NaLiAu2 (P4/mmm), at 2 GPa
functional: DFT (PBE)
density of states within about 0.2 eV of the Fermi level: 0.267 states/eV per atom

manganese iron nitride (MnFe3N) (P4/mmm)
functional: DFT (r2SCAN)
density of states within about 0.2 eV of the Fermi level: 0.715 states/eV per atom
spin polarisation near the Fermi level: -58.86 %
largest spin moment on one atom: 3.011 μB

InGaO3 (R3c), +1.8% shear strain between [1-100] and [11-20]
functional: DFT (PBEsol)
mean electron mass: 0.18 m_e

cobalt fluoride (CoF2) (P42/mnm), keeping the MnF2 lattice
functional: SevenNet-l3i5 (machine-learned potential)
bulk modulus: 37 GPa
expt.: CoF2 (P42/mnm): bulk modulus 104 GPa (at room temperature, by x-ray diffraction under pressure)

zirconium platinum sulfide (ZrPtS4) (P2/c)
functional: HSE06@PBE
theoretical band gap: 1.59 eV

cadmium magnesium oxide (CdMg5O6) (P3m1), under 8 GPa pressure
functional: DFT (PBE)
volume: 12.1 Å³/atom

CsCl-type CeMg
functional: DFT (PBE)
lattice constant a: 3.847 Å
density: 4.794 g/cm³
mean distance to the nearest neighbour: 3.332 Å
expt.: a = 3.898 Å (CsCl type, X-ray diffraction)

yttrium scandium indium nitride (YSc2InN4) (I-4m2), (001) in-plane biaxial strain of +1%
functional: DFT (PBE)
remark: without LO-TO splitting
top optical phonon: 507 cm-1

CsAlO2 (Fd-3m)
functional: LAK
theoretical smallest direct gap: 5.451 eV

fcc ScH2, (001) in-plane biaxial strain of +1%
functional: DFT (r2SCAN)
density: 2.835 g/cm³
mean distance to the nearest neighbour: 2.075 Å
shortest distance from H to its first shell of neighbours: 2.075 Å
longest distance from H to its first shell of neighbours: 2.075 Å
strain normal to the (001) plane: -0.662 %
expt.: unstrained ScH2 (Fm-3m): density 2.851 g/cm³ (X-ray)

GeSiO4 (P21)
functional: DFT (PBE)
lattice constant a: 5.064 Å
lattice constant b: 5.100 Å
lattice constant c: 7.135 Å
density: 2.969 g/cm³
mean distance to the nearest neighbour: 1.685 Å
β of the conventional cell: 90.28 °

AlGa2N3 (P-6m2)
functional: PBE+D3(BJ)
hole mass (harmonic mean over directions): 1.750 m_e